InNiF6 (space group R-3, #148), uniaxially strained by +3% along [0001], zero transverse strain / r2SCAN / maximum site-projected spin moment 2.249 μ_B / strain energy E_s 3.379 meV atom⁻¹ / uniaxial stress (tension positive) 2.832 GPa
YFeB2O6 (space group R-3, #148) / r2SCAN (remark: not the ground state) / maximum site-projected spin moment 4.137 μ_B
nickel metasilicate (space group R-3, #148), uniaxially strained by -2.25% along [0001], zero transverse strain / HSE06 / maximum site-projected spin moment 1.733 μ_B / strain energy E_s 5.697 meV atom⁻¹ / uniaxial stress (tension positive) -9.462 GPa
CaVZnF6 (space group P312), +3.6% biaxial strain in the (0001) plane / PBEsol / maximum site-projected spin moment 2.354 μ_B / strain energy E_s 9.228 meV atom⁻¹ / average in-plane normal stress (+ tensile, − compressive) 3.244 GPa
Au2CrInO4 (space group C2/m, #12) / TM (remark: not the ground state) / maximum site-projected spin moment 2.806 μ_B
Sr2CrNbO6 (space group C2/m, #12) / r2SCAN (remark: not the ground state) / maximum site-projected spin moment 2.484 μ_B
nickel tungstate (space group P2/c, #13), -1% (001) biaxial strain / PBEsol+U (remark: not the ground state) / maximum site-projected spin moment 1.768 μ_B [experimental value: unstrained NiWO4 (P2/c): ordered moment 2.25 μB (single crystal, for Ni, single-crystal neutron diffraction)]
Ca5VO6 (space group C2/m, #12), uniaxial strain ε = +2% along [010] / MVS (remark: not the ground state) / maximum site-projected spin moment 2.598 μ_B
TaFe2Al (space group Fm-3m, #225), at the lattice parameters of VFe2Al / LDA / maximum site-projected spin moment 0.000 μ_B
Mn3Pt (space group P63/mmc, #194), at the lattice parameters of Mn3Pb / PBEsol / maximum site-projected spin moment 3.511 μ_B [experimental value: unstrained Mn3Pt (Pm-3m): ordered moment 3 μB (for Mn, 77 K, neutron powder diffraction)]
MnO (space group Cmc21), -1% biaxial strain in the (001) plane / r2SCAN0 / maximum site-projected spin moment 4.258 μ_B / strain energy E_s 1.178 meV atom⁻¹ / average in-plane normal stress (+ tensile, − compressive) -1.455 GPa [experimental value: unstrained MnO (Fm-3m): ordered moment 5 μB (for Mn, neutron diffraction)]
LiRuBr6 (space group R-3, #148) / TASK (remark: not the ground state) / maximum site-projected spin moment 2.039 μ_B